Task: estimate the DFT (LDA) result for a two-dimensional crystal of MoSeTe (#164) (1 ML).
Answer: theoretical bandgap 1.33 eV

Task: estimate the HSE06@PBE result for ordered GaTe0.5Se0.5 (#160).
Answer: theoretical bandgap 0.68 eV
As measured, GaTe0.5Se0.5 (alloy, monoclinic, C2/m) has a band gap of 1.8 eV (nanostructure, photoluminescence).

Task: estimate the DFT-PBE result for GeSi5(100) (#119) (5.8-Å-thick slab passivated with hydrogen).
Answer: theoretical bandgap 1.55 eV

Q: What does DFT-HSE06 give for m-HfO2?
A: The theoretical bandgap is 5.58 eV.
As measured, it has a band gap of 5.8 eV (monoclinic).

Q: What does B3LYP give for BaSrTi2O6 (Pmm2)?
A: The theoretical bandgap is 3.86 eV.
Experimentally, Ba0.5Sr0.5TiO3 (alloy, Pm-3m) has an optical gap of 3.96 eV (film).

Task: estimate the rVV10 result for mackinawite (FeS) (P4/nmm).
Answer: theoretical bandgap 0.00 eV
Experimentally, FeS (phase not stated) has a band gap of 0.1 eV.

Q: What does PBE+D3 give for the (11-20) surface of GeSi3C3Sn (P3m1) (5.0 Å film)?
A: The theoretical bandgap is 0.00 eV.

Task: estimate the HSE06@PBE result for InGaS3(010) (#8) (3.8 Å thick film).
Answer: theoretical bandgap 3.29 eV
As measured, bulk InGaS3 (P61) has a band gap of 2.73 eV (imaging spectroscopic ellipsometry).

Task: estimate the optB88-vdW result for a two-dimensional crystal of NbSSe (#164) (2-layer).
Answer: theoretical bandgap 0.00 eV

Task: estimate the DFT-PBEsol result for Mn2Cu3(100) (#12) (7.3 Å thick film).
Answer: theoretical bandgap 0.00 eV

Q: What does DFT-r2SCAN give for InGaSe3(11-20) (#161) (6.8 Å thick film)?
A: The theoretical bandgap is 1.05 eV.

Task: estimate the DFT-PBE result for ordered Hg0.5Cd0.5(11-20) (#166) (14.2 Å thick film).
Answer: theoretical bandgap 0.00 eV

Q: What does DFT (LDA) give for chalcopyrite ZnGeP2 (#122)?
A: The theoretical bandgap is 1.09 eV.
Experimentally, it has a band gap of 2.2 eV (chalcopyrite, 298 K).

Task: estimate the WC result for the (100) surface of In2GaP3 (I-4m2) (8.1 Å film).
Answer: theoretical bandgap 1.16 eV

Task: estimate the DFT-r2SCAN result for Sr2HfSnO6 (#87).
Answer: theoretical bandgap 4.99 eV

Task: estimate the DFT-HSE06 result for ordered PbTe0.5Se0.5 (#123).
Answer: theoretical bandgap 0.72 eV
When PbTe0.5Se0.5 (alloy, Fm-3m) is measured, the band gap is 0.3 eV (300 K, optical gap).

Q: What does DFT-HSE06 give for a sheet of 1T-SnSe2 (P-3m1) (2 layers)?
A: The theoretical bandgap is 1.30 eV.
As measured, bulk SnSe2 (P-3m1) has a band gap of 1.0 eV.

Task: estimate the PBE0@PBE result for LiInO2(11-20) (#166) (4.8 Å thick film).
Answer: theoretical bandgap 3.43 eV
In experiments on bulk LiInO2 (tetragonal, I41/amd), the band gap is 4.0 eV (powder, UV-vis diffuse reflectance).

Task: estimate the HSE06+D3(BJ) result for theta-Al2O3(100) (5.8 Å thick film).
Answer: theoretical bandgap 5.86 eV
Experiment gives bulk Al2O3 (θ, C2/m) a band gap of 7.4 eV.

Task: estimate the HSE06@PBE result for ordered Cd0.5Zn0.5Se (#156).
Answer: theoretical bandgap 1.47 eV
Experimentally, Cd0.5Zn0.5Se (alloy, F-43m) has a band gap of 2.1 eV (experimental value quoted from Adachi's 2009 compilation).

Q: What does PW91 give for Hf2ZrC2N (P2/m)?
A: The theoretical bandgap is 0.00 eV.

Task: estimate the DFT-r2SCAN result for TiP2O7 (#4).
Answer: theoretical bandgap 3.33 eV

Q: What does HSE06@PBE give for ZnSiN2(11-20) (#156) (7.6 Å thick film)?
A: The theoretical bandgap is 2.52 eV.

Task: estimate the DFT-HSE06 result for hexagonal Na3Bi(10-10) (#194) (4.7 Å thick film).
Answer: theoretical bandgap 0.60 eV
Measurements on Na3Bi (P63/mmc) find a band gap of 0.36 eV (film, 1 layer, 5 K, scanning tunnelling spectroscopy).

Task: estimate the HSE06@PBE result for cotunnite-type ZrO2.
Answer: theoretical bandgap 4.78 eV
Experiment gives ZrO2 (phase not stated) a band gap of 5.8 eV (indirect).

Task: estimate the PW91 result for Sn2Te2SSe (#8).
Answer: theoretical bandgap 0.00 eV

Q: What does DFT-HSE06 give for BiSbSe2Te (#160) (remark: doubtful: the step to a band edge, which was taken from another method's bands, may not hold here)?
A: The theoretical bandgap is 0.15 eV.
When BiSbSe2Te (alloy, R-3m) is measured, the band gap is 0.16 eV (300 K, onset of infrared transmittance).

Q: What does PW91 give for Ga2Al2AsP3 (Fmm2)?
A: The theoretical bandgap is 1.45 eV.

Q: What does HSE06@PBE give for the (010) surface of Li2TaNbO6 (Amm2) (6.6 Å film)?
A: The theoretical bandgap is 5.97 eV.

Q: What does PBE0@PBE give for vacancy-ordered double perovskite Cs2PbCl6 (#225)?
A: The theoretical bandgap is 3.28 eV.

Q: What does HSE06@PBE give for Na2ZnGeO4(110) (#20) (10.9 Å thick film)?
A: The theoretical bandgap is 4.39 eV.

Q: What does HSE06@PBE give for fluorite MgF2 (Fm-3m)?
A: The theoretical bandgap is 8.31 eV.
In the lab, MgF2 (P42/mnm) shows an optical gap of 11.8 eV (single crystal).